DFT results

[transition-state theory on rev-vdW-DF2//r2SCAN+rVV10] a-Al2O3 with an OH site density of 7.2 sites/nm², reaction [C6H5S]* + Mo(CO)6 → [C6H5S]Mo(CO)5* + CO at a full inhibitor layer of benzenethiol (bound by PhSH + OH* → C6H5S* + H2O; 2.7 per nm²), less one molecule per cell,, lateral cell area 1.11 nm², under 10 Pa of gas (remark: not checked against measurements; one patch of a glass that a learned potential made; the slab has a lower form; with estimated vibrations): Arrhenius activation energy Ea with the adsorbed state as initial state, T = 250 °C = 1.09 eV, log10 of the surface reaction rate constant relative to the adsorbed state, k in s⁻¹, T = 250 °C = 2.6, common logarithm of the rate coefficient for the reverse process (per second) at 250 °C = 6.8, log10 of the reaction probability per surface collision at 250 °C = -10.0
[HSE06 ΔSCF on r2SCAN geometries] diamond cubic Si (space group Fd-3m), Ga on Si's site next to interstitial Na, charge 0, atom: Ga with 4 Si at 2.33 to 2.48 Å and 1 Na at 2.50 Å, part of the defect (remark: such values missed their lab check, which had only other elements; one k-point can split like atoms by about 0.3 eV): Ga 2p binding energy minus that of gallium substituting for silicon in charge state -1 = 0.59 eV
[detailed balance with unit sticking on rev-vdW-DF2] HCHO adsorbed on the Al/Rh-terminated RhAl(110) surface (remark: this method missed its lab check on binding energies): log10 k_des(200 °C) in s⁻¹ = 5.0, log10 k_des(300 °C) in s⁻¹ = 7.1, log10 k_des(400 °C) in s⁻¹ = 8.6
[ωB97M-V/C-PCM//B3LYP-D4] aqueous reaction of water with the SiO2 model cluster Si(OH)3-OSiF3 that breaks the Si–O bond, in pure water, 3 extra waters treated explicitly, associative pathway other than the most favorable one found (remark: this method missed its lab check): free energy of activation ΔG_act (25 °C, max. rise from reactants or any prior minimum) = 96.7 kJ mol⁻¹
[DFT (LDA)] TiO2 (anatase), (101) layer, +2% equibiaxial strain, C2/m monodomain, undistorted anatase axes, constant-strain conditions at 0 K (remark: the same calculation in r2SCAN+rVV10 missed its lab check): mean zero-frequency dielectric permittivity ε(0) = 52.7, static k value in the film thickness direction = 42.3, static dielectric constant along a = 46.7, static permittivity in the b direction = 83.0, static relative permittivity along the c axis = 28.3
[DFT (r2SCAN)] N on O's site in amorphous InGaZnO4 of low density (5.53 g/cm³), at an O site originally bonded to Ga at 1.86 Å, Zn at 1.96 Å, In at 2.11 Å, Fermi level at the conduction band minimum, against ½N2 and ½O2 (remark: a learned potential made the glass; not checked against measurements, and a related check on crystals missed; a single hole may be bound too weakly; one site in one model): energy of formation for charge state 0 = 4.42 eV
[B2GP-PLYP-D3(BJ)//ωB97X-D3(BJ)] gas-phase reaction e + CF3CH2OCF2CHF2 → CHF2⁺ + CF3CH2OCF2 + 2e, parent molecule: 1,1,2,2-tetrafluoroethyl 2,2,2-trifluoroethyl ether (remark: this method's mean absolute error is over its lab check's limit): 0 K thermochemical limit for the reaction = 12.60 eV
[r2SCAN on r2SCAN+rVV10 geometries] a-C:H (36 at.% H, C96H54), reaction C=C + H2O → C(OH)-CH of one molecule with one C=C bond, at one 1.34 Å bond picked as typical, with the attacked C bonded to 1 H and 2 C, and the double bond's other C to 1 H and 2 C at angles of 119° and 121° to the bond (remark: the same calculation in r2SCAN+rVV10 missed its lab check on reaction energies; the glass is a bond-switching model): ΔE_rxn (vs. free molecule + empty glass, negative = favourable) = 0.55 eV
[transition-state theory on rev-vdW-DF2//r2SCAN+rVV10] W(110) (clean surface), reaction thiophene → C4H4S* (with its ring open), lateral cell area 1.13 nm², under 10 Pa of gas (remark: this method missed its lab check on sticking probabilities; the saddle may be that of another motion): Arrhenius activation energy Ea with the adsorbed state as initial state, T = 250 °C = 0.07 eV, log10 of the surface reaction rate constant relative to the adsorbed state, k in s⁻¹, T = 250 °C = 12.0, common logarithm of the rate coefficient for the reverse process (per second) at 250 °C = -2.1, log10 of the reaction probability per surface collision at 250 °C = 0.0
[scalar-relativistic LDA] isolated system of one neutral argon atom and one neutral antimony atom, lowest electronic state found, head-on collision, vs. center-of-mass energy (remark: not checked against measurements): closest-approach distance at 1 eV = 2.503 Å, closest-approach distance at 3 eV = 2.058 Å, closest-approach distance at 10 eV = 1.723 Å, closest-approach distance at 30 eV = 1.439 Å, closest-approach distance at 100 eV = 1.121 Å, closest-approach distance at 300 eV = 0.840 Å
[scalar-relativistic CCSD(T)] isolated system of one neutral rubidium atom and one neutral rhodium atom, state: lowest found, energy reference: free atoms (remark: not checked against measurements): interatomic potential energy U(r) at r = 1.6 Å = 9.871 eV, interatomic potential energy U(r) at r = 1.8 Å = 2.611 eV, interatomic potential energy U(r) at r = 2 Å = 0.057 eV
[PBEsol on r2SCAN geometries] ZnTe (space group F-43m), 1/2[1-10](111) slip, on the shuffle plane, 3% out-of-plane stretch, constant-stress work term included (remark: not checked against measurements): unstable stacking fault energy γ_usf with relaxation only normal to the slip plane = 705 mJ/m²
[HISS] N on O's site in amorphous In-Ga-Zn oxide (In:Ga:Zn = 3:1:2), at an O site originally bonded to Zn at 1.94 Å, Ga at 1.95 Å, Zn at 2.06 Å, In at 2.24 Å (remark: a learned potential made the glass; not checked against measurements, and a related check on crystals missed; a single hole may be bound too weakly; one site in one model; may include the glass's own relaxation): effective U parameter (correlation energy) = -1.10 eV
[DFT (r2SCAN)] Σ5 (210)[001] symmetric tilt grain boundary in rock-salt HfN (remark: not checked against measurements): reversible work of separation into plain, relaxed crystal faces = 2.80 J/m2, bulk work of separation W_sep for the same planes as the GB = 4.58 J/m2
[transition-state theory on PBE0-D3(BJ)] gas-phase reaction TeEt2 + HF → TeEtF + C2H6 (remark: not checked against measurements; the barrier from the reactants' complex may be much higher): log10 of the effective first-order rate constant in s⁻¹ for 100 Pa of coreactant at 200 °C = -19.4, log10 of the effective first-order rate constant in s⁻¹ for 100 Pa of coreactant at 300 °C = -15.4, log10 of the effective first-order rate constant in s⁻¹ for 100 Pa of coreactant at 400 °C = -12.7
[DFT-PBEsol] Co adatom on Ru(0001) (remark: the same calculation in r2SCAN+rVV10 missed its lab check on metal adatoms): adsorption energy referenced to the isolated gas-phase atom (negative if bound) = -4.791 eV
[r2SCAN ΔSCF on r2SCAN+rVV10 geometries] bare Rh(111) slab, F atom (bonded to 2 Rh of the surface) of reacted ClF3 (split into Cl (on Rh) and 3 × F (on Rh)), adsorbate coverage of 1.01 per nm² (remark: its lab check passed, but had no case like this; other products may be lower): F 1s binding energy (referenced to the Fermi level, calibrated to one measured line) = 682.45 eV
[optB88-vdW//rev-vdW-DF2] Si-terminated C49-TiSi2(021) slab (cell edges a < c < b) with adsorbed SiHF3 (remark: the same calculation in rev-vdW-DF2 missed its lab check on binding energies): adsorption free energy in the harmonic approximation at 200 °C and 10 Pa = 0.83 eV, adsorption free energy in the harmonic approximation at 300 °C and 10 Pa = 1.04 eV, adsorption free energy in the harmonic approximation at 400 °C and 10 Pa = 1.25 eV
[r2SCAN on HSE06 geometries] alpha-quartz SiO2 (space group P3221), interstitial Na, charge 0, spin 1/2, about C1 symmetry, nucleus: Si with 4 O at 1.69 to 1.76 Å, with the most spin (remark: this charge is never the stable one): Voronoi spin population of the atom = 0.568 electrons
[PBE0-D3(BJ)] gas-phase reaction Y(OiPr)3 + NH3 → Y(NH2)(OiPr)2 + iPrOH (remark: not checked against measurements; the saddle lies below the separated products; the reactants first form a complex; the barrier from the reactants' complex may be much higher): enthalpy of activation, ΔH‡, at T = 298 K for a single step, with separated reactants as the zero of enthalpy = -36.2 kJ mol⁻¹, S(TS) − ΣS(separated reactants) at 298 K and 1 bar, one step = -179 J/(mol K)
[rev-vdW-DF2] BH3 on F-precovered Ir(111) (7.8 F/nm²), surface cell area 1.03 nm² (remark: this method missed its lab check on clean surfaces): adsorption energy, with more negative values meaning stronger binding = -2.92 eV, adsorption energy relative to that on the clean surface (positive = destabilized) = -0.13 eV
[DFT (r2SCAN)] amorphous phase of In-Ga-Zn-O with 5:1:3 cation stoichiometry, O atom (bonded to 2 In and 2 Zn; 2.39 Å from the defect) at interstitial H (charge -1; as H on metal; nearest metals In at 1.8 Å, In at 2.1 Å, Zn at 2.3 Å, In at 3.2 Å and In at 3.3 Å) (remark: not checked against measurements; a learned potential made the glass; usually not the lowest form at this charge; includes a lasting rearrangement of the glass; without the cell's charged background, about 0.2 eV higher per unit of positive charge; with the core hole its sign may differ): O 1s binding energy shift in the initial-state approximation, relative to the O mean in the pristine film = 0.06 eV, change in the atom's initial-state O 1s binding energy on introducing the defect = -0.06 eV
[DLPNO-CCSD(T)/CBS//B3LYP-D4 plus ωB97M-V/SMD solvation] the aqueous oxidation of the Ge-H bond of GeH(SiH3)(OH)-H (a cluster model of SiGe) by HO2⁻, 3 further explicit waters, etchant at 1 mol/L, multistep oxidation (remark: this method missed its lab check; ωB97M-V's barriers for Ge and SiGe are far above those from measured etch rates): free energy of activation ΔG_act (25 °C, max. rise from reactants or any prior minimum) = 107.1 kJ mol⁻¹, log10 of the pseudo-first-order Eyring rate constant per bond in s⁻¹ at 25 °C and 1 mol/L etchant = -6.0
[DFT (r2SCAN)] BaMg2Si2 (space group I4/mmm): cell parameter a = 4.654 Å, c lattice constant = 11.011 Å [experimental value: a = 4.65, c = 11.09 Å (diffraction)]
[PBEsol on r2SCAN+rVV10 geometries] substitutional Gd on the Hf site at the 90° head-to-tail (011) domain wall of orthorhombic Pca2_1 HfO2, b↔c twin, twin operation (a,c,b), charge state -1, defect at (0.5, 0.5, 0) in the nonpolar parent cell, wall area 74 Å² per defect, O atoms remain in their cation tetrahedra during wall motion (remark: not checked against measurements): pristine-wall migration barrier for the same area of wall = 0.079 eV
[B3LYP-D4/C-PCM with 12 explicit outer waters] aqueous [In(C2O4)(OH)(H2O)3] complex, octahedral, singlet, ligand bound by 2 carboxyl O; ligand, in any protonation state: oxalate (remark: a structure keeps a stray imaginary mode): dav(In–O_carboxyl) = 2.193 Å, average indium–hydroxide bond distance = 2.092 Å, mean bond length ⟨In–Ow⟩ = 2.230 Å, number of H-bonds donated by the solute to the outer waters = 6, number of hydrogen bonds accepted from outer-sphere water molecules = 4
[DFT (r2SCAN)] O at the (530)[001] Σ17 symmetric tilt GB in bcc Mo, on the Mo site under the strongest compression, 1 solute/0.87 nm² (remark: this method missed its lab check; the solute relaxes over 1 Å off that site): energy of the segregated solute minus that of the solute on an interstitial site in bulk Mo = -1.41 eV
[r2SCAN-D4//rev-vdW-DF2] sublimation Ga2(dmap)2(Me)4(s) → Ga2(dmap)2(Me)4(g), hypothetical molecular crystal built by substitution in the In analogue's structure, P21/c, 4 f.u. in the primitive cell, crystallographic disorder replaced by an ordered arrangement (remark: the same calculation in rev-vdW-DF2 missed its lab check on differences between like compounds): static sublimation energy without vibrational contributions = 111.0 kJ mol⁻¹, sublimation enthalpy at 298 K, estimated as the static lattice energy magnitude minus 2RT = 106.0 kJ mol⁻¹, D4 vdW part of the vibrationless sublimation energy = 76.2 kJ mol⁻¹
[PBE0-D3(BJ)//ωB97X-D3(BJ)] dissociative electron capture by gaseous Ti(GeH3)Cl3 to form the TiCl3⁻ anion and neutral GeH3 (remark: not checked against measurements): 0 K thermochemical limit for the reaction = -0.45 eV
[CCSD(T)//ωB97X-D3(BJ)] reaction Co(C2H4)(g) + e⁻ → Co⁻(g) + C2H4(g) (remark: not checked against measurements; a ground state's spin is unsure): 0 K thermochemical limit for the reaction = -0.07 eV
[ωB97M-V/SMD//B3LYP-D4] aqueous cleavage of the B-O bond of B(OH)2-OSi(OH)3 (a cluster model of borosilicate glass) by water (helped by acetic acid), associative attack at 1 molar etchant, with 3 more water molecules included explicitly (remark: this method missed its lab check): free energy of activation ΔG_act (25 °C, max. rise from reactants or any prior minimum) = 46.8 kJ mol⁻¹, log10 of the pseudo-first-order Eyring rate constant per bond in s⁻¹ at 25 °C and 1 mol/L etchant = 4.6, per-bond log_10(k_TST/L mol⁻¹ s⁻¹) at 25 °C in the dilute limit = 4.6
[LDA on rescaled PBEsol geometries] WSi2, (2 2 -1) facet, C11b structure, unreconstructed, vicinal to (110), third lowest-energy edge termination in PBEsol at midway chemical potentials, whose least coordinated atom is W with 5 neighbours, with 1 fewer Si atom per period than the crystal and its terraces would have (remark: not checked against measurements): surface formation energy (chemical potentials midway between the pure elements' limits) = 3.01 J/m2